First-principles data

Task: estimate the PBE+D3(BJ) result for rhombohedral BiSbTe3 in R3m, rhombohedral (-0.75% [1-100] uniaxial strain).
Answer: lattice constant a 4.308 Å, lattice constant c 30.14 Å, density 7.304 g/cm³, mean distance to the nearest neighbour 3.058 Å, shortest distance from Sb to its first shell of neighbours 3.007 Å and longest distance from Sb to its first shell of neighbours 3.159 Å

Task: estimate the MACE-MPA-0 (machine-learned potential) result for tetragonal MoAs in I41md, tetragonal (keeping the NbAs lattice).
Answer: shear modulus (Hill average) 58.37 GPa, Young's modulus (Hill average) 141.0 GPa, elastic constant C11 161.1 GPa, elastic constant C12 68.41 GPa, elastic constant C13 34.52 GPa and elastic constant C33 135.4 GPa

Q: What does revTPSS give for YFe2Si2 in I4/mmm (+2% biaxial strain in the (001) plane)?
A: The density of states within about 0.2 eV of the Fermi level is 0.790 states/eV per atom.

Q: What does DFT (PBE) give for TaTiC2 in P4/mmm (+1.6% uniaxial strain along [100])?
A: The volume is 10.9 Å³/atom.

Q: What does PET-OMat-S (machine-learned potential) give for tetragonal Hf2VN3 in I4/mmm, tetragonal?
A: The lowest optical phonon at the zone centre (negative if imaginary) is 108.3 cm⁻¹.

Task: estimate the DFT (PBE) result for rhombohedral Mn3FeSi4 in R3, rhombohedral.
Answer: density of states within about 0.2 eV of the Fermi level 0.710 states/eV per atom, spin polarisation near the Fermi level -52.93 % and largest spin moment on one atom 0.898 μB

Task: estimate the optB88-vdW result for tetragonal YIn2AlN4 in I4/mmm, tetragonal (pressure: 2 GPa).
Answer: theoretical band gap 0.18 eV

Q: What does DFT (PBE) give for monoclinic CoNiSi4 in C2/m, monoclinic (applied [010]–[001] shear of +6.75%)?
A: The density of states within about 0.4 eV of the Fermi level is 0.188 states/eV per atom, the energy relative to the unstrained cell is 15.07 meV/atom and the shear stress is 5.357 GPa.

Q: What does PBE+D3(BJ) give for trigonal ordered SnS1.25Se0.75 in P3m1, trigonal (+2% biaxial strain parallel to (0001))?
A: The hole mass (harmonic mean over directions) is 0.691 m_e, the energy relative to the unstrained cell is 7.463 meV/atom and the mean in-plane stress, positive in tension is 2.534 GPa.

Q: What does DFT (PBEsol) give for wurtzite-derived β-CuGaO2 (-1% biaxial strain parallel to (100))?
A: The volume is 11.6 Å³/atom.
In the lab, unstrained CuGaO2 (Pna21) shows a volume of 11.90 Å³/atom (293 K, diffraction).

Q: What does DFT (PBE) give for orthorhombic TiWO5 in Pmm2, orthorhombic (keeping the SnWO5 lattice)?
A: The hole mass (harmonic mean over directions) is 2.396 m_e.

Task: estimate the PET-OMat-S (machine-learned potential) result for rhombohedral Ru4C3Si in R3, rhombohedral.
Answer: lowest optical phonon at the zone centre (negative if imaginary) 109.6 cm⁻¹

Task: estimate the DFT (PBE) result for hexagonal ordered Hf0.5Ti0.5N in P-6m2, hexagonal (-3% biaxial strain parallel to (10-10)).
Answer: density of states within about 0.2 eV of the Fermi level 0.654 states/eV per atom, spin polarisation near the Fermi level 11.19 % and largest spin moment on one atom 0.254 μB

Q: What does DFT (PBE) give for Sc2InAlO6 in R3 (-2% biaxial strain in the (0001) plane)?
A: The hole mass (harmonic mean over directions) is 1.469 m_e, the energy relative to the unstrained cell is 11.37 meV/atom and the mean in-plane stress, positive in tension is -7.902 GPa.

Task: estimate the SevenNet-l3i5+D3(BJ) (machine-learned potential) result for tetragonal CaSnO2 in P4mm, tetragonal (keeping the PbSnO2 lattice).
Answer: lowest optical phonon at the zone centre (negative if imaginary) 144.8 cm⁻¹

Q: What does DFT (PBEsol) give for zinc-blende MgTe?
A: The shear modulus (Hill average) is 11.61 GPa, the Young's modulus (Hill average) is 31.50 GPa, the elastic constant C11 is 45.79 GPa, the elastic constant C12 is 31.95 GPa and the elastic constant C44 is 16.42 GPa.

Task: estimate the DFT (PBEsol) result for hexagonal NaLaAg10 in P6/mmm, hexagonal.
Answer: density 8.531 g/cm³, mean distance to the nearest neighbour 2.839 Å, lattice constant a 5.511 Å, lattice constant c 9.182 Å and mean distance from the Ag site to its first shell of neighbours 2.780 Å

Task: estimate the PET-OMat-S (machine-learned potential) result for cubic Na2TlIn in F-43m, cubic.
Answer: volume 27.2 Å³/atom

Task: estimate the DFT (r2SCAN) result for orthorhombic HfTaTiO6 in Imm2, orthorhombic.
Answer: density 9.147 g/cm³, mean distance to the nearest neighbour 2.109 Å and mean distance from the Ta site to its 8 nearest neighbours 2.110 Å

Q: What does GW (G0W0@PBEsol) give for half-Heusler ScNiBi in F-43m?
A: The theoretical smallest direct gap is 1.084 eV.

Q: What does DFT (r2SCAN) give for ScTaO4 in P-4m2 (remark: doubtful)?
A: The mean electron effective mass is 0.72 m_e.

Q: What does PET-MAD-S 1.6 (machine-learned potential) give for monoclinic LiSbS2 in C2/c, monoclinic?
A: The volume is 21.6 Å³/atom.

Task: estimate the MACE-MPA-0 (machine-learned potential) result for AgNa7O4 in R-3m (remark: without LO-TO splitting).
Answer: highest zone-center phonon frequency 479 cm-1

Q: What does SevenNet-l3i5 (machine-learned potential) give for cubic RuTe2 (remark: without LO-TO splitting)?
A: The highest zone-center phonon frequency is 191 cm-1.
Experimentally, it has a highest zone-centre phonon of 247 cm⁻¹ (single crystal, 80 K, far-infrared reflectance peak).

Task: estimate the DFT (PBEsol) result for Ga3NPAs in P3m1 (+2.4% biaxial strain in the (11-20) plane).
Answer: strain normal to the (11-20) plane -1.779 %

Q: What does DFT (PBE) give for monoclinic BaNi2Sn2 in P21/m, monoclinic?
A: The lattice constant a is 4.686 Å, the lattice constant b is 4.560 Å, the lattice constant c is 10.47 Å and the β of the conventional cell is 93.20 °.

Q: What does DFT (LDA) give for a nanosheet of Ga4TeSeS2 (biaxially strained in plane by +4%) (remark: doubtful)?
A: The ionization energy is 6.01 eV.

Task: estimate the DFT (PBEsol) result for orthorhombic FeSb in Cmcm, orthorhombic.
Answer: density of states within about 0.4 eV of the Fermi level 0.836 states/eV per atom and largest spin moment on one atom 1.442 μB

Q: What does PET-OMat-S+D3(BJ) (machine-learned potential) give for a nanosheet of WS2 (remark: without LO-TO splitting)?
A: The highest zone-center phonon frequency is 432 cm-1.

Q: What does hybrid DFT (HSE06) give for tetragonal Zn3SeTe2 in I-4m2, tetragonal?
A: The theoretical smallest direct gap is 2.113 eV.

Q: What does DFT (PBE) give for rhombohedral YLuO3 in R-3c, rhombohedral?
A: The volume is 14.3 Å³/atom.

Q: What does DFT (r2SCAN) give for hexagonal ordered CuTe0.5Se0.5 in P-6m2, hexagonal (remark: doubtful: it includes the strain energy of another functional's geometry)?
A: The formation energy is -0.01 eV/atom.